Calculated properties

With DFT-PBEsol, we obtain for güggenite (MgCu$_2$O$_3$) (-3% biaxial strain in the (001) plane) a lattice parameter along the a axis of 3.900 Å, a b-axis lattice constant of 9.039 Å, a c lattice constant of 3.292 Å, a crystallographic density D$_x$ of 5.706 g/cm3, an average nearest-neighbor distance of 1.922 Å and a shortest bond length from O to its first coordination sphere of 1.896 Å. Experiment gives MgCu2O3 (Pmmn) a = 4, b = 9.35, c = 3.19 Å (diffraction, on the paper's own axes).

Calculations on VCrSi4 (P2) with DFT-PBE yield a lattice parameter along the a axis of 4.490 Å, a b-axis lattice constant of 12.67 Å, a c lattice constant of 4.500 Å and a conventional unit cell angle β of 119.8 degrees.

Calculations on FeMnPdNi (#47) with DFT-PBE yield a lattice parameter along the a axis of 3.645 Å, a b-axis lattice constant of 3.787 Å, a c lattice constant of 3.807 Å, a crystallographic density D$_x$ of 8.718 g/cm3, an average nearest-neighbor distance of 2.628 Å and a shortest bond length from Mn to its first coordination sphere of 2.628 Å.

Calculations on Sm$_4$Fe$_3$Sn$_8$ (#25) with DFT-PBE yield a lattice parameter along the a axis of 4.573 Å, a b-axis lattice constant of 4.576 Å and a c lattice constant of 17.34 Å.

With DFT-r2SCAN, we obtain for Cu2In3Sn (Amm2) (at 4.5 GPa) a lattice parameter along the a axis of 4.355 Å, a b-axis lattice constant of 3.200 Å, a c lattice constant of 16.84 Å, a crystallographic density D$_x$ of 8.354 g/cm3, an average nearest-neighbor distance of 2.777 Å and a shortest bond length from Sn to its first coordination sphere of 2.876 Å.

With DFT-PBEsol, we obtain for Cs$_4$F$_2$ICl (#83) a lattice parameter along the a axis of 8.332 Å, a c lattice constant of 4.043 Å, a crystallographic density D$_x$ of 4.330 g/cm3 and an average nearest-neighbor distance of 3.059 Å.

With DFT-PBE, we obtain for PtNi3GeSi3 (Pm) (+1.2% biaxial strain in the (001) plane) a lattice parameter along the a axis of 5.413 Å, a b-axis lattice constant of 3.494 Å, a c lattice constant of 5.735 Å, a crystallographic density D$_x$ of 8.084 g/cm3, an average nearest-neighbor distance of 2.347 Å and a shortest bond length from Si to its first coordination sphere of 2.283 Å.

With DFT-PBEsol, we obtain for Ga$_7$AlP$_8$ (#156) a lattice parameter along the a axis of 3.835 Å, a c lattice constant of 25.28 Å, a crystallographic density D$_x$ of 3.935 g/cm3 and an average nearest-neighbor distance of 2.353 Å.

With DFT-PBEsol, we obtain for MgZnBi4O12 (Pm) (-0.8% biaxial strain in the (001) plane) a lattice parameter along the a axis of 5.301 Å, a b-axis lattice constant of 7.791 Å, a c lattice constant of 5.755 Å, a crystallographic density D$_x$ of 7.808 g/cm3, an average nearest-neighbor distance of 2.081 Å and a shortest bond length from Bi to its first coordination sphere of 2.076 Å.

Calculations on ZrNiGeSi (#6) with DFT-PBEsol yield a lattice parameter along the a axis of 6.085 Å, a b-axis lattice constant of 2.975 Å, a c lattice constant of 6.804 Å, a crystallographic density D$_x$ of 6.758 g/cm3, an average nearest-neighbor distance of 2.451 Å and a conventional unit cell angle β of 90.32 degrees.

With DFT-PBE, we obtain for Ba$_2$GdSbO$_6$ (#225) a lattice parameter along the a axis of 8.579 Å, a crystallographic density D$_x$ of 6.835 g/cm3 and an average nearest-neighbor distance of 2.247 Å. Experimentally, it has a = 8.475 Å (295 K, powder X-ray Rietveld refinement) and a density of 7.054 g/cm³.

Calculations on Sc2Ge2Te5 (P-3m1) (+2.4% biaxial strain in the (0001) plane) with rev-vdW-DF2 yield a lattice parameter along the a axis of 4.269 Å, a c lattice constant of 16.77 Å, a crystallographic density D$_x$ of 5.479 g/cm3, an average nearest-neighbor distance of 2.940 Å, a shortest bond length from Sc to its first coordination sphere of 2.861 Å and a d$_{max}$ from Sc to its first coordination shell of 3.092 Å.